Crystal & Symmetry & Theory & Bulk modulus [GPa] & experimental value \\
\hline
chalcopyrite copper gallium disulfide & - & PBEsol & 87 & bulk modulus 97 GPa \\
Ba6Sr2CaZn3 & Cmm2 & HSE06 & 13 & - \\
NbRuNiCu & Pmmm & PBEsol & 235 & - \\
CdZn3Sn2O8 & R-3m & PET-OMAD-S (machine-learned potential) & 152 & - \\